{"formula": "β-Ti3Au", "sg": "Pm-3n", "xc": "r2SCAN meta-GGA", "a-axis lattice constant [angstrom]": 5.084, "density ρ [g/cm³]": 8.608, "average nearest-neighbour interatomic distance [angstrom]": 2.617, "average distance from Au to its 12 nearest neighbors [angstrom]": 2.842, "experiment": "a = 5.096 Å (diffraction)"}
{"formula": "monoclinic Al2 Cu2 S3 Se1", "sg": "C2", "case": "under uniaxial strain of +2% in the [010] direction", "xc": "DFT-LDA", "V/N [Å^3/atom]": 18}
{"formula": "WC-type MoC", "case": "+1% (0001) biaxial strain", "xc": "PET-OMAD-S (machine-learned potential)", "remark": "without LO-TO splitting", "maximum zone-center phonon frequency (no LO-TO splitting) [cm-1]": 581}
{"formula": "hexagonal titanium tin telluride Ti6SnTe2", "sg": "P-62m", "xc": "PET-OMat-S (machine-learned potential)", "formation energy [eV per atom]": -0.4}